Calculated properties

We ran MACE-MPA-0 (machine-learned potential) on an In-on-Ga substitution (6-fold site) in inverse spinel MgGa2O4 in Imma (1 out of 8) and found that its substitution energy E_sub is 1.19 eV.
When bcc K(001) surface (7.8 Å thick film) is calculated with r²SCAN, the surface energy is 0.12 J/m². Measurements on K (bcc, Im-3m) find a mean surface energy of 0.149 J/m².
When the (110) surface of InAlN2 in I-42d (5.0 Å film) is calculated with PW91, the ionization energy is 5.06 eV.
When ordered SnSe0.5Te0.5 in P2_1/m is calculated with r²SCAN+rVV10, the average interlayer spacing is 5.981 Å.
When Pd4Co2Si3(010) surface in Amm2 (20.6 Å thick film) is calculated with GGA-PBEsol, the surface energy is 2.24 J/m².
When a neutral Cu interstitial in PtCuAl4 in R-3m (24-atom cell) is calculated with GGA-PBEsol, the density of states within about 0.4 eV of the Fermi energy is 0.321 states/eV per atom.
When a Re-on-Nb substitution in SbNbTe4 in P2/m (1 out of 4) is calculated with GGA-PBEsol, the substitution energy E_sub is 1.66 eV.
We ran PBE0@PBE on In4Se3S in P3m1 and found that its calculated maximum gap around the Fermi energy is 1.659 eV and its calculated E_LUMO − E_HOMO is 1.659 eV.
We ran GLLB-SC on a sheet of Sn2Pt2S7Se in Cm (2 layers) and found that its calculated minimum direct energy gap is 2.267 eV.
We ran GGA-PBE on ordered Ge0.25Si0.75(11-20) surface in R3m (film thickness: 5.8 Å, termination: H) and found that its EA is 3.27 eV.
We ran PET-MAD-S 1.6 (machine-learned potential) on ordered Sn0.25Ge0.25Si0.5C in Pm and found that its average volume per atom is 12.2 Å^3/atom.
We ran GGA-PBE on a Sb-on-Pb substitution (site 3 of 4) in Pb4SnS4Se in R3m (with 8.33% antimony) and found that its unit-cell parameter a is 4.216 Å, its cell length c is 52.52 Å, its average distance from the dopant site to its 6 nearest neighbors is 2.892 Å and its per-atom volume change ΔV/V0 is -0.657 %.
When a neutral Te-on-Ti antisite in a sheet of TiSTe (under +3% of biaxial strain in its plane, 36-atom cell) is calculated with GGA-PBEsol (remark: doubtful), the ionization energy is 4.99 eV.
When ordered Hf0.5Zr0.5O2 in Pc is calculated with r²SCAN, the minimum nearest-neighbour distance is 2.030 Å.
We ran GGA-PBEsol on Pb6S5Se(100) surface in C2/m (6.3 Å thick film) and found that its surface energy is 0.67 J/m².
We ran WC on WZ AlAs(11-20) surface (12.0 Å thick film) and found that its ionization energy is 5.36 eV. As measured, AlAs (F-43m) has an ionisation energy of 6 eV.
When ordered In0.25Ga0.75Sb in P-43m is calculated with WC, the average volume per atom is 30.7 Å^3/atom.
When a neutral N vacancy (next to 1 Ge and 2 Si) in ordered Ge1.5Si1.5N4 in P-6 (calculated in a cell of 28 atoms) is calculated with GGA-PBEsol (remark: doubtful), the net spin magnetisation per cell is 0.389 μ_B and the maximum site-projected spin moment is 0.022 μ_B.
When ZnO in F-43m is calculated with PET-MAD-S 1.6 (machine-learned potential), the average volume per atom is 11.8 Å^3/atom. When ZnO (P63mc) is measured, the volume is 11.80 Å³/atom (diffraction).
When RhCo(11-20) surface in R-3m (7.8 Å thick film) is calculated with r²SCAN, the work function is 4.39 eV.
When a S-on-Cl substitution in LaCl3 in P-3 (1 out of 18) is calculated with GGA-PBEsol (remark: doubtful: it includes the strain energy of another functional's geometry), the substitution energy E_sub is 2.90 eV.
When Al3As2Sb(11-20) surface in P3m1 (10.3 Å thick film) is calculated with GGA-PBE, the calculated minimum direct energy gap is 0.859 eV.
When LiAlCo4Se8 in F-43m is calculated with GGA-PBEsol, the unit-cell parameter a is 10.06 Å.
We ran GGA-PBEsol on the (110) surface of chalcopyrite CuInSe2 in I-42d (6.1 Å film) and found that its EA is 4.54 eV. Experiment gives CuInSe2 (I-42d) an electron affinity of 4.58 eV.
We ran HSE06@PBE on ordered In1.5Ga0.5S3 in R3 and found that its calculated energy band gap is 1.01 eV.
When Hg2ZnTeS2 in Imm2 is calculated with GGA-PBE, the G_Hill is 18.04 GPa, the Young's modulus (Voigt–Reuss–Hill average) is 48.04 GPa, the largest normal-mode wavenumber at the simulation cell's Brillouin-zone center is 276.3 cm-1, the ΔH_mix relative to Hg2ZnTe3 (Imm2) and Hg2ZnS3 (Imm2) is 21.57 meV/atom, the Hill-averaged Poisson ratio is 0.332 and the polycrystalline longitudinal sound velocity is 3.289 km/s.
We ran GGA-PBE on InGaO3(0001) surface in R-3 (9.4 Å thick film) and found that its EA is 4.36 eV.
We ran GGA-PBE on a neutral W vacancy in WN in P63/mmc (36-atom cell) and found that its density of states within about 0.4 eV of the Fermi energy is 0.414 states/eV per atom.
We ran r²SCAN+rVV10 on AlGe10Si in P1 (mid pair) and found that its calculated E_LUMO − E_HOMO is 0.000 eV.
We ran HSE06@PBE on a (100)-cut slab of InGaAlAs3 (~8 Å slab cut parallel to {100} of the tetragonal parent structure, with Sb occupying the outermost As sites) and found that its EA is 3.72 eV.
We ran GGA-PBEsol on B2 MnRh(110) surface (10.6 Å thick film) and found that its net magnetic moment μ is 2.02 μB per atom.
We ran PET-OMat-S (machine-learned potential) on ZrTaC2(10-10) surface in R-3m (5.6 Å thick film) and found that its surface energy is 3.22 J/m².